First-principles data

Within HSE06, CaCdF<sub>8</sub>U (I-4m2, No. 119) is found to have a calculated minimum direct band gap of 3.47 eV.
FeLaO<sub>3</sub> (Imma, No. 74) was studied in HSE06, where its calculated minimum direct band gap equals 3.68 eV.
Within r²SCAN+U+rVV10, CoFeBrCl4 (C2/m) is found to have a calculated minimum direct band gap of 1.67 eV.
LiMnO<sub>4</sub>·3H<sub>2</sub>O (P6<sub>3</sub>mc, No. 186) was studied in GW (G0W0@r²SCAN), where its calculated minimum direct band gap equals 4.90 eV, its quasiparticle weight at the valence band maximum equals 0.72 and its Z factor at the conduction band edge equals 0.73.
Within r²SCAN+rVV10, RbIrSe2 (P-3m1) is found to have a calculated minimum direct band gap of 1.44 eV and a calculated band-gap energy (incl. SOC) of 1.26 eV.
AcInLi<sub>2</sub>O<sub>4</sub> (I-42m, No. 121) was studied in HSE06, where its calculated minimum direct band gap equals 4.24 eV, its calculated band-gap energy (incl. SOC) equals 4.01 eV and its calculated SOC-corrected minimum direct gap equals 4.01 eV.
Within HSE06, Ce<sub>2</sub>Cs<sub>3</sub>S<sub>6</sub>Zr (C2/m, No. 12) is found to have a calculated minimum direct band gap of 0.48 eV.
Within HSE06, Br<sub>6</sub>MnTh (P-31m, No. 162) is found to have a calculated minimum direct band gap of 3.92 eV and a calculated band-gap energy (incl. SOC) of 3.87 eV.
Within r²SCAN+U, Sr2Cu(OH)6 (P21/c) is found to have a calculated minimum direct band gap of 2.73 eV.
CsPaH2F8 (P-3) was studied in HSE06, where its calculated minimum direct band gap equals 6.78 eV, its calculated band-gap energy (incl. SOC) equals 6.46 eV and its calculated SOC-corrected minimum direct gap equals 6.47 eV.
C<sub>20</sub>H<sub>38</sub>N<sub>2</sub>O<sub>8</sub> (P-1, No. 2) was studied in HSE06, where its calculated minimum direct band gap equals 6.34 eV and its calculated band-gap energy (incl. SOC) equals 6.31 eV.
Within r2SCAN, AcCsMo<sub>2</sub>O<sub>8</sub> (P-3m1, No. 164) is found to have a calculated minimum direct band gap of 4.78 eV and a calculated band-gap energy (incl. SOC) of 4.70 eV.
Within HSE06, BaF<sub>6</sub>Y (P-1, No. 2) is found to have a calculated minimum direct band gap of 2.70 eV and a calculated band-gap energy (incl. SOC) of 2.70 eV.
Bi<sub>2</sub>S<sub>4</sub>Sr<sub>3</sub>Te<sub>2</sub> (R-3m, No. 166) was studied in HSE06, where its calculated minimum direct band gap equals 1.56 eV, its calculated band-gap energy (incl. SOC) equals 0.56 eV and its calculated SOC-corrected minimum direct gap equals 0.56 eV.
Within HSE06, C22H28N2O6 (P-1) is found to have a calculated minimum direct band gap of 3.18 eV and a calculated band-gap energy (incl. SOC) of 3.10 eV.
Within HSE06, LiNa<sub>4</sub>O<sub>6</sub>Os (C2/m, No. 12) is found to have a calculated minimum direct band gap of 1.63 eV.
Within HSE06, F<sub>4</sub>IK (I4/mcm, No. 140) is found to have a calculated minimum direct band gap of 4.52 eV, a calculated band-gap energy (incl. SOC) of 4.44 eV and a calculated SOC-corrected minimum direct gap of 4.46 eV.
TlBF4 (Pnma) was studied in HSE06, where its calculated minimum direct band gap equals 6.94 eV, its calculated band-gap energy (incl. SOC) equals 6.58 eV and its calculated SOC-corrected minimum direct gap equals 6.66 eV.
S<sub>2</sub>Zr (Fd-3m, No. 227) was studied in HSE06, where its calculated minimum direct band gap equals 1.25 eV and its calculated band-gap energy (incl. SOC) equals 1.22 eV. Experimentally, S2Zr (phase not stated) has a band gap of 1.68 eV (indirect).
CoO<sub>12</sub>P<sub>3</sub>TiZn (R3c, No. 161) was studied in HSE06, where its calculated minimum direct band gap equals 3.07 eV.
Within HSE06, Mg<sub>2</sub>Be<sub>3</sub>(PO<sub>4</sub>)<sub>3</sub>(OH)·6H<sub>2</sub>O (P6<sub>3</sub>, No. 173) is found to have a calculated minimum direct band gap of 7.43 eV and a calculated band-gap energy (incl. SOC) of 7.43 eV.
Within r2SCAN, lovozerite-type Na<sub>8</sub>O<sub>18</sub>Si<sub>6</sub>Zr is found to have a calculated minimum direct band gap of 5.23 eV.
CdIr<sub>2</sub>O<sub>6</sub> (P-31m, No. 162) was studied in HSE06, where its calculated minimum direct band gap equals 1.35 eV.
Within HSE06, LiAgSr2Br6 (R3) is found to have a calculated minimum direct band gap of 4.48 eV and a calculated band-gap energy (incl. SOC) of 4.46 eV.
Within HSE06, KMgMnCl6 (C2/c) is found to have a calculated minimum direct band gap of 1.85 eV.
BaCe<sub>2</sub>N<sub>5</sub>Np (Immm, No. 71) was studied in HSE06, where its calculated minimum direct band gap equals 0.52 eV.
Np<sub>2</sub>Rb<sub>2</sub>S<sub>5</sub> (Cmce, No. 64) was studied in HSE06, where its calculated minimum direct band gap equals 0.66 eV.
Within r²SCAN+rVV10, CoK<sub>2</sub>S<sub>4</sub>Ti (Fddd, No. 70) is found to have a calculated minimum direct band gap of 1.25 eV.
Within HSE06, Gd<sub>2</sub>MoO<sub>6</sub> (I-42m, No. 121) is found to have a calculated minimum direct band gap of 5.20 eV. Experiment gives Gd2MoO6 (C2/c) a band gap of 3.28 eV (powder, absorption edge from reflection spectrum).
O<sub>6</sub>OsYb<sub>2</sub>Zn (C2/m, No. 12) was studied in HSE06, where its calculated minimum direct band gap equals 0.88 eV.
Ga<sub>2</sub>SrTe<sub>4</sub> (I4/m, No. 87) was studied in HSE06, where its calculated minimum direct band gap equals 1.81 eV, its calculated band-gap energy (incl. SOC) equals 0.85 eV and its calculated SOC-corrected minimum direct gap equals 1.79 eV. In the lab, Ga2SrTe4 (I4/mcm) shows a band gap of 0.93 eV (powder, 295 K, diffuse reflectance).
Within r²SCAN+U, FeLi<sub>3</sub>Ni<sub>4</sub>O<sub>8</sub> (P-1, No. 2) is found to have a calculated minimum direct band gap of 0.77 eV.